Computed values

Crystal & Space group & System & Functional & Remark & Computed least direct gap [eV] & lab value \\
\hline
ZrSe3 & P21/m & - & r2SCAN-L & - & 0.96 & - \\
RbInS2 & No. 15 & on the r2SCAN+rVV10 structure & G₀W₀@HSE06 & - & 4.17 & - \\
La3CuGeSe7 & No. 173 & on the r2SCAN+rVV10 structure & DD-RSH-CAM with spin-orbit coupling & - & 2.42 & band gap 2.0 eV (hexagonal, approximate value) \\
Ru2TiSi & No. 225 & - & HSEsol & - & 1.29 & - \\
YCd4O(BO3)3 & No. 8 & on the r2SCAN structure & DD-r2SCANH with spin-orbit coupling & - & 5.27 & - \\
CsYZnSe3 & No. 63 & - & DFT-PBEsol & - & 2.06 & band gap 2.41 eV ((010) face, optical) \\
rocksalt RbI & - & - & hybrid DFT (HSE06) & - & 4.76 & band gap 6.1 eV (rocksalt) \\
tetradymite-type Sb2Te2Se & - & - & revPBE & it relaxed far from the starting structure & 0.91 & band gap 0.34 eV (296 K, optical transmission) \\